C18H8N4Te2 (space group #12); r²SCAN+D3(BJ); density of states within about 0.4 eV of the Fermi energy: 0.124 states/eV per atom
PdCu4Ag intermetallic (space group #216), in the PdCu4In lattice; r2SCAN; density of states within about 0.2 eV of the Fermi energy: 0.382 states/eV per atom
FePt3 intermetallic (space group #139), (001)-plane biaxial strain: -0.75%; LDA; net magnetic moment μ: 0.88 μ_B/atom; vs expt.: unstrained FePt3 (disordered, Fm-3m): saturation moment per atom 1 μB (disordered by plastic deformation, 24.9 at.% Fe)
FeIn2SnO6 (iron indium tin oxide) (space group #146); SevenNet-l3i5 (machine-learned potential) (remark: without LO-TO splitting); highest optical phonon frequency at Γ: 570 cm^-1
Nb5CN4 (space group R-3m), at 1.5 GPa; PBEsol; volume per atom: 10.6 Å³/atom
ordered ScTe0.5Se0.5 (space group #8); r2SCAN; formation energy per atom: -1.49 eV atom⁻¹
Ca3Fe2O6 (calcium iron oxide) (space group #167); HSE06; net magnetic moment μ: 0.55 μ_B/atom
SbAsTe3 (space group #1); LDA (remark: doubtful: it includes the strain energy of another functional's geometry); formation energy per atom: 0.01 eV atom⁻¹
TiAu4 intermetallic (space group #87), uniaxial strain ε = +1.5% along [100]; LDA; theoretical energy gap: 0.00 eV
Sr4BiBr5 (space group C2/m); DD-r²SCANH; theoretical lowest direct bandgap: 2.703 eV
AlGeP (space group P3m1); HSE06; theoretical energy gap: 1.32 eV
C6H8N2O2 (space group #14), external pressure of 6 GPa; r²SCAN+D3(BJ); lattice constant a: 3.525 Å; lattice parameter b: 8.513 Å; lattice constant c: 8.385 Å; D_calc: 1.871 g/cc; nearest-neighbor distance averaged over all atoms: 1.158 Å; distance from carbon to the closest atom in its first coordination shell: 1.080 Å; vs expt.: C6H8N2O2 (P21/c): a = 3.997, b = 8.918, c = 8.925 Å (single crystal, 173 K, single-crystal X-ray diffraction, on the paper's own axes)